First-principles data

Within HISS, K2PbZrTe4 (space group P2/m) is found to have a calculated largest gap near EF of 0.929 eV and a calculated energy gap between occupied and unoccupied states of 0.929 eV.
Within r²SCAN, Se replacing O (Se_O) (site 3 of 4) in Ba4O10Ti3 (space group Fmm2) (1 of 20 replaced) is found to have a calculated largest gap near EF of 1.849 eV and a calculated energy gap between occupied and unoccupied states of 1.849 eV.
ClO3PbV (space group Pnma) was studied in DD-RSH-CAM, where its calculated largest gap near EF equals 4.146 eV and its calculated energy gap between occupied and unoccupied states equals 4.146 eV. In experiments on ClO3PbV (Pnma), the band gap is 2.25 eV (powder, diffuse reflectance).
Cu replacing Zr (Cu_Zr) in Se3Zr (space group P2_1/m) (1 of 8 replaced) was studied in HSE, where its calculated largest gap near EF equals 0.693 eV and its calculated energy gap between occupied and unoccupied states equals 0.000 eV. In experiments on undoped Se3Zr (Se3Zr type, P21/m), the optical gap is 1.25 eV.
CaO6TeZn2 (space group R3) was studied in r2SCAN+rVV10, where its calculated largest gap near EF equals 2.742 eV and its calculated energy gap between occupied and unoccupied states equals 2.742 eV.
Within WC, AgBF4 (space group Cmcm) is found to have a calculated largest gap near EF of 3.043 eV and a calculated energy gap between occupied and unoccupied states of 3.043 eV.
Within r2SCAN+D3(BJ)-ATM, Sn substituting for Ga in Ga2Se2Te (space group I41md) (1 in 16) is found to have a calculated largest gap near EF of 0.992 eV and a calculated energy gap between occupied and unoccupied states of 0.000 eV.
pyrite-type GeN2 (space group Pa-3) was studied in DD-PBE0, where its calculated largest gap near EF equals 3.732 eV and its calculated energy gap between occupied and unoccupied states equals 3.732 eV.
Pb replacing Al (Pb_Al) in AgAlO4Zn2 (space group I-42m) (1 of 4 replaced) was studied in LDA+U (remark: doubtful), where its calculated largest gap near EF equals 0.751 eV.
Within HSE06+D3(BJ), Ca replacing Ga (Ca_Ga) in β-GaS (1 of 16 replaced) is found to have a calculated largest gap near EF of 1.165 eV, a calculated energy gap between occupied and unoccupied states of 1.165 eV, a total magnetic moment per cell of 1 μB and a highest spin magnetic moment among all atomic sites of 0.168 μB. In the lab, undoped GaS (P63/mmc) shows a band gap of 2.5 eV.
Within DD-RSH-CAM, Ca replacing Zn (Ca_Zn) in wurtzite SZn (space group P6_3mc) (1 of 18 replaced) is found to have a calculated largest gap near EF of 4.178 eV and a calculated energy gap between occupied and unoccupied states of 4.178 eV. Experimentally, undoped SZn (2H, P63mc) has a band gap of 3.91 eV (2 K, gap at Gamma).
Within HISS, stannite Cu2FeS4Sn (remark: not the ground state) is found to have a calculated largest gap near EF of 1.666 eV, a calculated energy gap between occupied and unoccupied states of 1.666 eV and a highest spin magnetic moment among all atomic sites of 3.527 μB. As measured, Cu2FeS4Sn (I-42m) has a band gap of 1.5 eV.
Within BLYP+D3, OZn (space group F-43m) is found to have a calculated largest gap near EF of 0.893 eV and a calculated energy gap between occupied and unoccupied states of 0.893 eV. As measured, OZn (F-43m) has a band gap of 3.27 eV (zinc blende).
Within HSE, a neutral Na-on-Hg antisite (Na_Hg) in HgNaSe (space group C2/m) (24-atom supercell) (remark: doubtful) is found to have a calculated largest gap near EF of 0.964 eV.
P2Se6TlY (space group P2_1) was studied in r²SCAN, where its calculated largest gap near EF equals 1.817 eV and its calculated energy gap between occupied and unoccupied states equals 1.817 eV.
Within evGW0@r2SCAN, a neutral S vacancy (V_S) in AgAuS (space group P2_1/m) (36-atom supercell) is found to have a calculated largest gap near EF of 1.013 eV and a calculated energy gap between occupied and unoccupied states of 1.013 eV.